Calculated properties

optB88-vdW gives AuCoSn8 (No. 21) (remark: doubtful) an electronic DOS in a window of about ±0.2 eV centered on the Fermi energy of 0.426 states/eV per atom.
r2SCAN+D3(BJ) gives InBi (No. 129) an electronic DOS in a window of about ±0.2 eV centered on the Fermi energy of 0.257 states/eV per atom and an average Fermi velocity of 6.898 10⁵ m/s.
MS2 predicts that a sheet of TiPbSe2Te2 (on the lattice of TiSnSe2Te2) has an electronic DOS in a window of about ±0.2 eV centered on the Fermi energy of 0.421 states/eV per atom.
DFT-PBEsol predicts that NiCuIn (No. 156) has an electronic DOS in a window of about ±0.2 eV centered on the Fermi energy of 0.471 states/eV per atom.
r2SCAN+rVV10 predicts that TiSSe (No. 187) (remark: doubtful) has an electronic DOS in a window of about ±0.2 eV centered on the Fermi energy of 0.251 states/eV per atom.
RPBE gives NaRhPtBi (No. 216) an electronic DOS in a window of about ±0.2 eV centered on the Fermi energy of 0.873 states/eV per atom and an average Fermi velocity of 2.720 10⁵ m/s.
In experiments on Co (Im-3m), the ordered moment is 1.7 μB (film, for Co). DFT-r2SCAN predicts that bcc Co has an electronic DOS in a window of about ±0.2 eV centered on the Fermi energy of 0.950 states/eV per atom, an average Fermi velocity of 4.955 10⁵ m/s, a spin polarisation in the vicinity of the Fermi level of -71.77 % and a largest single-site spin moment (m_max) of 1.982 μB.
DFT-r2SCAN predicts that LiPbAlP2 (Pmmm) has an electronic DOS in a window of about ±0.2 eV centered on the Fermi energy of 0.367 states/eV per atom.
DFT-PBEsol gives Mn2ZnTe3 (No. 164) (uniaxial strain ε = -0.5% along [0001]) an electronic DOS in a window of about ±0.2 eV centered on the Fermi energy of 0.500 states/eV per atom, a spin polarisation in the vicinity of the Fermi level of -1.47 % and a largest single-site spin moment (m_max) of 3.656 μB.
DFT-PBE predicts that Mg2Sb (No. 225) has an electronic DOS in a window of about ±0.2 eV centered on the Fermi energy of 0.679 states/eV per atom and an average Fermi velocity of 7.467 10⁵ m/s.
DFT (LDA) predicts that h-YFeO3 (No. 194) (remark: not the ground state) has an electronic DOS in a window of about ±0.2 eV centered on the Fermi energy of 0.742 states/eV per atom, a spin polarisation in the vicinity of the Fermi level of -70.19 % and a largest single-site spin moment (m_max) of 2.615 μB.
r2SCAN+D3(BJ) predicts that LiMg2Hg (No. 225) has an electronic DOS in a window of about ±0.2 eV centered on the Fermi energy of 0.238 states/eV per atom, an average Fermi velocity of 11.67 10⁵ m/s, an arithmetic mean of the Voigt and Reuss shear moduli of 34.79 GPa, a Hill-averaged Young's modulus of 85.09 GPa, an elastic stiffness constant C11 of 72.95 GPa and an elastic stiffness constant C12 of 40.35 GPa.